Calculated properties

According to DFT-PBEsol, PdCuAuSn [F-43m] (P = 5 GPa) has an atomic volume of 15.6 Å3/atom.

According to DFT-PBEsol, Ti$_{3}$InN$_{4}$ [Pm-3m] has an atomic volume of 10.2 Å3/atom.

According to DFT-PBEsol, Rb$_{5}$PF$_{2}$ [P4/mmm] has an atomic volume of 37.6 Å3/atom.

According to DFT-PBE, Sr$_{2}$HfTiO$_{6}$ [I4/m] (uniaxial [110] strain of -1%) has an atomic volume of 13.0 Å3/atom.

According to DFT (LDA), BiSbO$_{4}$ [Cmmm] (ε$_{biax}$ = +0.8% in the (001) plane) has an atomic volume of 14.4 Å3/atom. When unstrained BiSbO4 (C2/c) is measured, the volume is 12.86 Å³/atom (293 K, diffraction).

According to SevenNet-l3i5 (machine-learned potential), Ge$_{2}$BiSb$_{3}$Te$_{8}$ [Cm] (uniaxial [010] strain of +1.5%) has an atomic volume of 31.1 Å3/atom.

According to DFT-PBEsol, CsK [Pm-3m] has an atomic volume of 88.5 Å3/atom.

At the rev-vdW-DF2 level, W$_{3}$MoSe$_{5}$Te$_{3}$ [P3m1] (ε$_{biax}$ = -1% in the (0001) plane) shows an atomic volume of 22.1 Å3/atom.

According to DFT-PBEsol, NaHgSc$_{2}$Te$_{4}$ [P4/mmm] has an atomic volume of 26.6 Å3/atom.

At the MACE-MPA-0 (machine-learned potential) level, Ga$_{2}$AlSb$_{3}$ [Cm] shows an atomic volume of 29.8 Å3/atom.

According to PBE+D3(BJ), W4Se5Te3 [P3m1] (-1% uniaxial strain along [1-100]) has an atomic volume of 21.2 Å3/atom.

At the DFT-PBEsol level, tetragonal BaNi$_{2}$As$_{2}$ [I4/mmm] (uniaxial [110] strain of -2.4%) shows an atomic volume of 19.2 Å3/atom.